Calculated properties

## tetragonal TlPb2Ta3O10 (thallium lead tantalum oxide) [P4/mmm, #123]
r2SCAN results
atomic volume: 14.8 Å3/atom

## tetragonal KTiF5 (potassium titanium fluoride) [P4/m, #83]
r2SCAN results
atomic volume: 16.4 Å3/atom

## half-Heusler RuVSb
r2SCAN results
atomic volume: 18.1 Å3/atom

## PON [Cc]
HSE06 results
atomic volume: 12.8 Å3/atom

## orthorhombic Li9B3Sb2 [Immm, #71]
PBEsol results
atomic volume: 15.2 Å3/atom

## hexagonal CaAuSb (calcium gold antimonide) [P63/mmc, #194]
r2SCAN results
atomic volume: 25.6 Å3/atom
expt.: volume 23.85 Å³/atom (diffraction)

## TeI [R-3m]
r2SCAN results
atomic volume: 38.2 Å3/atom
expt.: TeI (P-1): volume 38.41 Å³/atom (diffraction)

## monoclinic CaFeAgAs2 (calcium iron silver arsenide) [P21/c, #14]
HSE06 results
atomic volume: 21.5 Å3/atom

## orthorhombic CsHgScSe3 (cesium mercury scandium selenide) [Cmcm, #63]
r2SCAN+rVV10 results
atomic volume: 29.1 Å3/atom

## Sm2SiO4Te [P21/c]
r2SCAN results
atomic volume: 16.8 Å3/atom
expt.: volume 16.62 Å³/atom (diffraction)

## CsBF4 [P4/nbm]
r2SCAN results
atomic volume: 17.8 Å3/atom
expt.: CsBF4 (Pnma): volume 18.12 Å³/atom (diffraction)

## MgPdPt [Cmmm]
r2SCAN results
atomic volume: 15.3 Å3/atom